Calculated properties

We ran PET-OMat-S (machine-learned potential) on NiPt3Al6 in P3m1 and found that its bulk modulus is 145 GPa.

We ran PET-OMat-S (machine-learned potential) on In2BiSbTe4 in C2/m and found that its shear modulus (Hill average) is 15.14 GPa, its Young's modulus (Hill average) is 38.50 GPa, its Poisson's ratio (Hill average) is 0.271, its longitudinal speed of sound in a polycrystal is 2.723 km/s, its transverse speed of sound in a polycrystal is 1.526 km/s and its elastic Debye temperature is 155.8 K.

In experiments on NaTaO3 (perovskite, Pnma) at ambient pressure, the band gap is 3.96 eV. When orthorhombic sodium tantalum oxide in Pnma (under 8 GPa pressure) is calculated with HSE06@PBE, the theoretical smallest direct gap is 4.834 eV.

We ran PET-MAD-S 1.6 (machine-learned potential) on InBAs2 in R3m and found that its volume is 20.5 Å³/atom.

When InSn in P6_3/mmc is calculated with DFT-PBEsol, the density of states within about 0.2 eV of the Fermi level is 0.501 states/eV per atom, the mean Fermi velocity is 10.41 10⁵ m/s, the shear modulus (Hill average) is 8.71 GPa, the Young's modulus (Hill average) is 24.59 GPa, the elastic constant C11 is 51.66 GPa and the elastic constant C12 is 42.00 GPa.

We ran PBE+D3(BJ) on VSn3S8 in P2/m and found that its net moment is 0.06 μB/atom.

We ran DFT-PBEsol on Cd3Al2SnO8 in Cm and found that its volume is 12.2 Å³/atom.

We ran DFT-PBEsol on YCuTe2 in P3m1 (remark: without LO-TO splitting) and found that its top optical phonon is 184 cm-1.

When VHfSSe3 in Pm is calculated with PBE+D3(BJ), the volume is 20.9 Å³/atom.

When Sc2InN3 in I4/mmm (uniaxially strained by -0.75% along [001]) is calculated with GW (G0W0@PBE), the theoretical band gap is 1.48 eV.

We ran revTPSS on a 2D slab of gallium(II) selenide (GaSe) and found that its theoretical band gap is 2.35 eV.

When C15 CaAl2 in Fd-3m is calculated with vdW-DF-cx, the density of states within about 0.2 eV of the Fermi level is 0.472 states/eV per atom.

When NbWSe4 in P-6m2 (biaxial ε∥ = -3.6%, (0001) plane) is calculated with DFT-r2SCAN, the theoretical band gap is 0.00 eV.

When a 2D slab of GST124 (GeSb2Te4) (uniaxially strained by +1% along a shortest lattice vector) is calculated with DFT-PBE, the mean distance to the nearest neighbour is 3.006 Å, the height between the outermost atoms is 10.84 Å, the shortest distance from Ge to its first shell of neighbours is 3.008 Å, the longest distance from Ge to its first shell of neighbours is 3.017 Å and the transverse strain in the plane is -0.267 %.

When In4GaAs3Sb2 in Cm is calculated with PET-OMAD-S+D3(BJ) (machine-learned potential), the shear modulus (Hill average) is 23.52 GPa and the Young's modulus (Hill average) is 61.65 GPa.

When NbO2 (low-temperature phase (distorted rutile), I41/a) is measured, the Debye temperature is 596 K (from elastic constants). When NbO2 (tetragonal, I41/a) is measured, the Poisson's ratio is 0.319 (296 K, Hill average from single-crystal constants, ultrasonic pulse), the longitudinal speed of sound is 7.832 km/s (296 K, Hill average from single-crystal constants, ultrasonic pulse) and the transverse speed of sound is 4.069 km/s (298 K, Hill average from single-crystal constants, ultrasonic pulse). When rutile niobium dioxide is calculated with DFT-PBE, the elastic constant C33 is 346.0 GPa, the elastic constant C44 is 92.16 GPa, the Poisson's ratio (Hill average) is 0.315, the longitudinal speed of sound in a polycrystal is 7.978 km/s, the transverse speed of sound in a polycrystal is 4.145 km/s and the elastic Debye temperature is 603.5 K.

When unstrained AlP (F-43m) is measured, the smallest direct gap is 3.6 eV (298 K). We ran GW (G0W0@PBE) on B3 aluminium phosphide (constrained to the GaP lattice) and found that its theoretical smallest direct gap is 4.382 eV.

When CsCl-type CaCd is calculated with DFT-r2SCAN (remark: without LO-TO splitting), the top optical phonon is 147 cm-1.

When TiHfCN in P4/mmm (biaxial ε∥ = -2%, (001) plane) is calculated with DFT-PBE, the density of states within about 0.2 eV of the Fermi level is 0.269 states/eV per atom, the mean Fermi velocity is 7.143 10⁵ m/s, the energy relative to the unstrained cell is 19.13 meV/atom and the mean in-plane stress, positive in tension is -14.70 GPa.

We ran PET-OMat-S (machine-learned potential) on GaAl2AsSb2 in Imm2 (remark: without LO-TO splitting) and found that its top optical phonon is 335 cm-1.

We ran PET-OMAD-S (machine-learned potential) on Nb2TiRe in P2/m (biaxial ε∥ = +2.4%, (001) plane) and found that its lowest optical phonon at the zone centre (negative if imaginary) is 135.9 cm⁻¹.

When Mg2Cd4Se3Te3 in P3m1 (uniaxially strained by -0.8% along [11-20]) is calculated with DFT-PBEsol, the theoretical smallest direct gap is 0.389 eV.

When 4H-silicon carbide (strained +1.2% in shear between [11-20] and [1-100]) is calculated with SevenNet-0+D3(BJ) (machine-learned potential), the energy relative to the unstrained cell is 0.559 meV/atom and the shear stress is 1.450 GPa.

We ran r2SCAN+rVV10 on hexagonal lithium zinc antimonide in P6_3mc (remark: doubtful) and found that its mean electron mass is 0.14 m_e.

When ordered Hf0.5Zr0.5O2 in Pmmn (biaxial ε∥ = -3%, (001) plane) is calculated with HSE06@PBE, the theoretical band gap is 6.35 eV.

We ran PW91 on niobium(V) oxide (Nb2O5) in Cmmm (+1.6% strain along the [100] axis, no transverse cell relaxation) (remark: doubtful: it includes the strain energy of another functional's geometry) and found that its energy relative to the unstrained cell is -10.21 meV/atom.

We ran DFT-PBEsol on a 2D slab of TiSSe (uniaxially strained in-plane by +2.4%, normal to a shortest lattice vector) and found that its work function is 5.50 eV.

We ran SevenNet-l3i5 (machine-learned potential) on CaRh2O4 in Fd-3m (uniaxially strained by +4.5% along [111]) and found that its energy relative to the unstrained cell is 9.948 meV/atom and its uniaxial stress, positive in tension is 5.610 GPa.

When MgZnGe2O4 in Pm is calculated with DFT-PBE, the mean electron mass is 0.93 m_e.

In experiments on Li2CaGeO4 (I-42m), a = 5.141, c = 6.595 Å (diffraction). We ran DFT-PBEsol on lithium calcium germanate (Li2CaGeO4) in I-42m and found that its lattice constant a is 5.126 Å, its lattice constant c is 6.562 Å, its density is 3.671 g/cm³, its mean distance to the nearest neighbour is 1.892 Å, its shortest distance from O to its first shell of neighbours is 1.772 Å and its longest distance from O to its first shell of neighbours is 1.957 Å.

We ran PW91 on Mn6IrNi in P-6m2 and found that its volume is 11.2 Å³/atom.

As measured, unstrained PdFe (disordered fcc, Fm-3m) has a saturation moment per atom of 1.5 μB (298 K, atomically disordered). We ran WC on PdFe in R-3m (constrained to the NiFe lattice) and found that its net moment is 1.38 μB/atom.